DFT results

stannite-type SnZnCu2Se4 by BEEF-vdW (remark: without LO-TO splitting) -> highest zone-center phonon frequency 210 cm⁻¹ [measured: SnZnCu2Se4 (I-4): highest zone-centre phonon 236 cm⁻¹ (powder, Raman)]
CuFeS2 (space group I-42d) by PBE+U (remark: without LO-TO splitting) -> highest zone-center phonon frequency 317 cm⁻¹
WTe2 (space group Pmn21) by r²SCAN+rVV10 (remark: without LO-TO splitting) -> highest zone-center phonon frequency 240 cm⁻¹
t-Na3PS4 by r²SCAN0 (remark: without LO-TO splitting) -> highest zone-center phonon frequency 586 cm⁻¹ [measured: highest zone-centre phonon 570 cm⁻¹ (powder, 100 K, Raman)]
tetragonal MoSrO4 by DFT-PBE (remark: without LO-TO splitting) -> highest zone-center phonon frequency 872 cm⁻¹ [measured: highest zone-centre phonon 886 cm⁻¹ (powder, FT-Raman)]
zinc-blende GaAs by DFT (LDA) (remark: without LO-TO splitting) -> highest zone-center phonon frequency 269 cm⁻¹ [measured: highest zone-centre phonon 269 cm⁻¹ (far-infrared ellipsometry)]
covellite CuS (space group P6_3/mmc, no. 194) by PBE+D3 (remark: without LO-TO splitting) -> highest zone-center phonon frequency 450 cm⁻¹ [measured: CuS (P63/mmc): highest zone-centre phonon 475 cm⁻¹ (film, Raman spectroscopy)]
cubic Co3O4 by BLYP (remark: without LO-TO splitting) -> highest zone-center phonon frequency 605 cm⁻¹ [measured: highest zone-centre phonon 688 cm⁻¹ (cubic spinel, powder, Raman spectroscopy)]